Simulation summary

MACE-MPA-0 (machine-learned potential) predicts that Sb substituting for Zn in Mg5ZnO6 (P2/m) (1 in 4) has a substitution energy of 4.5 eV.

When undoped SiC (15R, R3m) is measured, the band gap is 3.0 eV (indirect). PBEsol predicts that N_C (site 2 of 5) in 15R-silicon carbide (1-in-20 replacement) has a theoretical widest band gap in the vicinity of the Fermi level of 1.533 eV and a theoretical energy gap between occupied and unoccupied states of 0.000 eV.

PBEsol predicts that Mg4SiGe3N8 (P1, No. 1) has a theoretical energy gap of 3.1 eV.

Measurements on bulk MoB (β, Cmcm) find a band gap of 0 eV (metallic, no gap). WC gives the (001) surface of β-MoB (Cmcm) (9.2 Å film) a theoretical energy gap of 0.0 eV.

r2SCAN+rVV10 gives a 2D form of SnVSe4 (C2/m, No. 12) (1 ML) a DOS within ~0.2 eV of EF of 0.395 states/eV per atom and a maximum site-projected spin moment of 1.364 μ_B.

PBEsol gives V_Na (q = 0) (11-fold site) in Na6PBi (P-6m2, No. 187) (supercell size: 24 atoms) a theoretical energy gap between occupied and unoccupied states of 0.000 eV.

SevenNet-l3i5 (machine-learned potential) gives Cd2Zn2SeTe3 (R3m) (remark: without LO-TO splitting) a top zone-centre optical mode of 178 cm⁻¹.

r2SCAN gives the (110) surface of chalcopyrite silver indium selenide (I-42d, No. 122) (film 12.9 angstroms in thickness) a VBM depth below vacuum of 5.8 eV.

SevenNet-l3i5 (machine-learned potential) predicts that V_O (q = 0) (site 2 of 4) in Sn2HfGeO8 (Imm2, No. 44) (36-site supercell, all Δμ = 0 relative to the elemental phases) has an E_form of 4.3 eV.

When Fe2O3 (haematite, R-3c) is measured, the mean surface energy is 1.357 J/m² (surface free energy in vacuo). PBEsol predicts that the (0001) surface of iron(III) oxide (R-3c, No. 167) (film 6.6 angstroms in thickness) (remark: doubtful) has a surface energy σ of 1.4 J/m².

PBEsol gives Zn2SrBaO2S2 (Amm2, No. 38) an electron effective mass of 0.42 m_e.

RPBE predicts that the (001) surface of Cu2AgCo2 (C2/m, No. 12) (film 4.3 angstroms in thickness) has a magnetic moment per atom of 0.8 μB/atom.

rev-vdW-DF2 predicts that a 2D form of Sn2S3Se (Cm, No. 8) (thickness of 2 layers) (remark: doubtful) has an electron effective mass of 0.38 m_e.

HSE06@PBE predicts that AlGa3P4 (Pmm2, No. 25) has a theoretical widest band gap in the vicinity of the Fermi level of 2.333 eV and a theoretical energy gap between occupied and unoccupied states of 2.333 eV.

Measurements on CuAlS2 (I-42d) find a volume of 18.38 Å³/atom (diffraction). PET-MAD-S 1.6+D3(BJ) (machine-learned potential) predicts that chalcopyrite copper aluminum disulfide (I-42d, No. 122) has an atomic volume of 18 Å³ per atom.

PBEsol+D3 gives a slab model of the (11-20) surface of BeSiP2 (slab thickness of about 11 Å, indexed in the ordered cell, P atoms nearest the surface replaced with As) a conduction band minimum below the vacuum level of 5.0 eV.

PBE predicts that Si_Pt (q = 0) in PdPtSi (F-43m, No. 216) (supercell size: 24 atoms) (remark: doubtful) has a DOS within ~0.4 eV of EF of 0.469 states/eV per atom.

PBEsol gives the (010) surface of AgCuS (Pnma) (7.9 Å film) a VBM depth below vacuum of 5.5 eV.

PBE predicts that the (11-20) surface of NbZrHfN3 (P3m1, No. 156) (film 9.6 angstroms in thickness) has a surface energy σ of 2.3 J/m².

PBE gives LiAgBa2F6 (Fm-3m) an atomic volume of 15 Å³ per atom.

PBE gives Al2Ga2NAs2P (Pm, No. 6) a formation energy of -0.3 eV/atom.

PBEsol predicts that the (11-20) surface of Ga3In2As5 (R3m, No. 160) (film 4.1 angstroms in thickness) has a conduction band minimum below the vacuum level of 3.7 eV.

PBEsol predicts that the (001) surface of hafnium digermanide (Cmcm, No. 63) (film 9.4 angstroms in thickness) has an electron work function of 4.3 eV.

PBE+D3(BJ) gives a 2D form of Ga2TeSe (R3m, No. 160) (1 ML) (remark: doubtful) a VBM depth below vacuum of 5.4 eV.